Crystal	Symmetry	Case	experimental value	Functional	Calculated band gap [eV]
YScAlN3	C2/m	+2.4% uniaxial strain along [001], other dimensions held	-	DFT (PBE)	0.52
Ti2ZrCN2	P3m1	uniaxial [1-100] strain of -2%	-	DFT (PBEsol)	0.00
MgGeN2	P3m1	-	MgGeN2 (Pna21): band gap 4.28 eV (film, optical transmittance)	HSE06 hybrid DFT	1.27
ZrS2	Pca21	uniaxial [100] strain of -0.75%	ZrS2 (P-3m1): band gap 1.68 eV (n-type)	GFN1-xTB (tight binding)	0.63
ScGaN2	R-3m	-	-	r²SCANh	2.59
ZrMoS4	P-6m2	-	-	rev-vdW-DF2	0.00
Ge2ZrSnO6	R3m	-	-	GW (G0W0 from PBE)	3.97
CrSi	P213	+2% biaxial strain in the (001) plane	unstrained CrSi (P213): band gap 0 eV (metallic, no gap)	DFT (PBEsol)	0.00
NbZrO4	Pc	-	-	HSEsol	0.00
PbF2	Fm-3m	+3% biaxial strain in the (111) plane, other dimensions held	unstrained PbF2 (cubic, Fm-3m): band gap 5.0 eV	GW (G0W0 from PBE)	6.16
YSc3AlInN6	Pmm2	+0.8% uniaxial strain along [100]	-	DFT (PBEsol)	0.74
Bi5SbTe9	-	two-dimensional structure, strained -0.5% along both in-plane axes	-	HSEsol	1.28
MgCu2SnS4	I-4	uniaxial [001] strain of -0.75%	MgCu2SnS4 (I-4): band gap 1.55 eV (film, optical absorption)	PBE+D3(BJ)	0.50
cubic RbPbI3	-	cell parameters taken from CsPbI3	-	PBEsol0	2.49
MgLu2O4	I4/mmm	-	-	DFT (PBEsol)	3.06
w-BN	-	-	BN (hexagonal, P63/mmc): band gap 5.8 eV (298 K)	PW91	5.26